Formula	Symmetry	Case	experiment	Functional	Remark	Result
Sn₄C₂TeSe	No. 187	at p = 6 GPa	-	r2SCAN+SOC	doubtful	D(E) averaged from about 0.2 eV below to about 0.2 eV above EF 0.360 states/eV per atom
SnTi₃C₂Se₂	No. 156	at p = 2 GPa	-	r²SCAN	-	volume 15 Å^3/atom
rocksaline MgMoN₂	-	-0.5% [11-20] uniaxial strain	unstrained MgMoN2 (P63/mmc): a = 2.924 Å (powder XRD)	HSE06	-	a 2.892 Å; c lattice constant 10.50 Å; ρ 6.495 g/cm^3; average nearest-neighbor distance 2.109 Å; shortest Mg nearest-neighbour distance 2.142 Å; longest Mg bond length in the first coordination shell 2.147 Å
Nb2GeSe2	R-3m	-3.6% uniaxial strain along [1-100], other dimensions held	-	OFR2	doubtful: the average over energy may be far from the value at the Fermi level itself, and can even change the other way	D(E) averaged from about 0.2 eV below to about 0.2 eV above EF 0.595 states/eV per atom